Q: What does PET-MAD-S 1.6 (machine-learned potential) give for BaSrF4 in R-3m?
A: The elastic constant C44 is 32.07 GPa, the Poisson's ratio (Hill average) is 0.298, the longitudinal speed of sound in a polycrystal is 4.812 km/s, the transverse speed of sound in a polycrystal is 2.579 km/s and the elastic Debye temperature is 327.3 K.

Q: What does PBE give for trigonal TiCoNiSi6 in #156?
A: The density of states within about 0.4 eV of the Fermi level is 0.295 states/eV per atom.

Q: What does PBEsol give for tetragonal ordered Al0.5Ga0.5P in #115?
A: The lattice constant a is 3.858 Å and the lattice constant c is 5.453 Å.

Task: estimate the r²SCAN result for rhombohedral BaHfAl4 in #160 ((111) biaxial strain, ε∥ = +1%).
Answer: density of states within about 0.4 eV of the Fermi level 0.557 states/eV per atom

Task: estimate the HSE06@PBE result for the (001) face of monoclinic aluminum tantalate in #13 (slab thickness = 7.3 Å).
Answer: calculated smallest direct gap 4.857 eV

Q: What does PBE give for the (11-20) surface of alpha-GeTe in R3m (8.3 Å film)?
A: The ionization potential is 4.49 eV.

Task: estimate the MS2 result for Pb3S2Se in C2/m.
Answer: calculated widest gap near the Fermi level 0.293 eV and calculated gap between filled and empty levels 0.293 eV

Task: estimate the PBEsol result for orthorhombic molybdenum trioxide in #63.
Answer: volume 14.1 Å³ per atom
As measured, MoO3 (Pnma) has a volume of 12.69 Å³/atom (diffraction).